Formula  Space group  System  Method  Remark  Atomic volume [Å3/atom]  measured
VW2N3  P-62c  -  LDA  -  9.3  -
w-BN  P6_3mc, No. 186  -2.4% uniaxial strain along [11-20]  GFN1-xTB (tight binding)  -  5.8  unstrained BN (F-43m): volume = 5.91 Å³/atom (diffraction)
SiGeN2O  P2_1, No. 4  -  PBEsol  -  12.9  -
In5AlN4As2  P3m1, No. 156  -  r2SCAN  -  18.3  -
Hf2InC MAX phase  -  at 16 GPa  r2SCAN  -  16.0  -
MgScTa  P3m1, No. 156  -  r2SCAN  -  21.0  -
Mg5Si  P-62m  -  AM05  -  20.6  -
KAlSbH  R3m, No. 160  -1% biaxial strain in the (0001) plane  vdW-DF3-opt1  -  24.8  -
LaRhAl4Si2  P4/mmm  -  HSE12s  -  18.0  -
InAgAs2  P2/m, No. 10  -  optB88-vdW  -  24.1  -
Mg3SiO  Pm-3m, No. 221  -  TPSS  -  14.9  -
Sr2TlTaO6  Fm-3m, No. 225  -  HSE06  -  14.3  -
InNbO4  P2/c  -  PBEsol  -  12.0  volume = 11.96 Å³/atom (diffraction)
WV3N4  Cmm2  -  PET-OMat-S (machine-learned potential)  -  9.1  -
SrZn2GaSi  I4mm, No. 107  -  PET-OMat-S (machine-learned potential)  -  20.0  -
Sr5MgS6  C2/m, No. 12  -  r2SCAN  -  26.0  -
Ba5V4O15  P-3m1  -  r2SCAN  -  13.1  -
In2TeSe  Cm, No. 8  -  MACE-MPA-0+D3(BJ) (machine-learned potential)  doubtful: it relaxed to a cell whose proportions differ from the given one's by over 8%  29.3  -
TlGaF4  P4/mmm, No. 123  -  PET-MAD-S 1.6 (machine-learned potential)  -  15.2  -
CsZn4BiAs2  P4/mmm, No. 123  -  LDA  -  23.6  -
WRu4Al3  I4/mmm, No. 139  -  PBEsol  -  13.5  -
Pt2Mo-type VNi2  -  +1% uniaxial strain along [001]  MEAM (force field)  doubtful: it relaxed to a cell whose proportions differ from the given one's by over 8%  12.2  unstrained VNi2 (Immm): volume = 11.57 Å³/atom (diffraction)
BaZrS3  R-3c  -  r²SCAN+D3(BJ)-ATM  -  24.9  -
Ca3AlO  Pm-3m, No. 221  -0.5% uniaxial strain along [110]  SOGGA  doubtful: the k-mesh, or the interpolation on it, may be too coarse  21.9  -
Zr3Cu2  I4/mmm, No. 139  -  HSE12s  -  18.8  -
CSi3  P-6m2, No. 187  -  PBEsol  -  14.5  -
Al4As3Sb  Pmm2, No. 25  -0.5% biaxial strain in the (001) plane  PBEsol  -  24.3  -
Ti6MoW3Al2  I4mm, No. 107  -  r2SCAN  -  16.1  -
CdZn4Se4Te  R3m, No. 160  -  PBEsol+U  -  24.2  -
MgLa2SiO6  I4/m, No. 87  -  MS-PBEl  -  11.2  -
Mg2Cd2HgSe5  Imm2, No. 44  -  LDA  -  27.0  -
CuRh2  I4/mmm  -  r2SCAN  -  13.1  -